compound	space group	system	theory	remark	result	experiment
ScGe2SbTe5	P3m1	-	DFT (LDA)	-	direction-averaged hole mass mh (harmonic mean) 0.141 m0	-
TlNiSb2	P-4m2	-	revPBE	-	cell volume per atom 31.2 Å3/atom	-
G-phase Al16Co7Ti6	-	-	DFT-PBE	-	cell volume per atom 14.1 Å3/atom	-
Ru3Mo2	P-3m1	under 2.5 GPa	DFT-r2SCAN	-	near-Fermi-level density of states (DOS, window half-width ≈ 0.2 eV) 0.937 states/eV per atom	-
BiNa3O4	Cmmm	(001) biaxial strain, ε = -0.8%	PET-OMat-S (machine-learned potential)	-	lowest zone-centre optic mode frequency (negative when imaginary) 53.18 cm-1	-
rhombohedral antimony	-	under 1.5 GPa	DFT-PBEsol	-	lowest zone-centre optic mode frequency (negative when imaginary) 84.75 cm-1	-
antimony sulfoiodide	Pnma	-	PBE+D3(BJ)	-	me* 0.33 m0	-
boron subphosphide	R-3m	(10-10) biaxial strain, ε = -2%	HSE06@PBE	doubtful: the step to a band edge, which was taken from another method's bands, may not hold here	calculated smallest direct gap 3.397 eV	-
YLiS2	R-3m	-	DFT-PBE	-	cell volume per atom 20.4 Å3/atom	-
WSiO4	F-43m	-	DFT-PBEsol	doubtful: the cell is unstable against strain in DFT	elastic stiffness constant C11 75.26 GPa; elastic stiffness constant C12 142.2 GPa; elastic stiffness constant C44 11.66 GPa	-
delafossite CuInO2	R-3m	-0.8% biaxial strain in the (10-10) plane	PET-MAD-S 1.6 (machine-learned potential)	-	cell volume per atom 13.6 Å3/atom	unstrained CuInO2 (R-3m): volume 13.60 Å³/atom (diffraction)
Fe2Cr	Fmmm	-	DFT-PBEsol	-	net spin moment 0.00 Bohr magnetons per atom	-
Zn5MgO6	P31m	(10-10) biaxial strain, ε = +2%	PET-OMAD-S (machine-learned potential)	-	cell volume per atom 12.0 Å3/atom	-
V2MnCrO8	C2/m	(001) biaxial strain, ε = +0.5%	DFT (LDA)	-	a 8.102 Å; cell length b 5.535 Å; cell length c 5.945 Å; theoretical density 4.197 g/cm3; avg. NN distance rNN 1.739 Å; shortest Cr nearest-neighbour distance 1.889 Å	-
rock salt tin selenide	-	-	rev-vdW-DF2	-	theoretical density 5.998 g/cm3; avg. NN distance rNN 3.013 Å; a 6.027 Å; average of the 3 shortest interatomic distances from the Se site 3.013 Å	a = 6.02 Å (cF8); SnSe (orthorhombic distorted rock salt, Pnma): density 6.18 g/cm³ (300 K)
SnGe5Si10	P1	ε_[010] = -2.4%, uniaxial	DFT-PBEsol	-	maximum first-shell bond length around tin 2.555 Å; mean strain normal to the load axis 0.515 %	-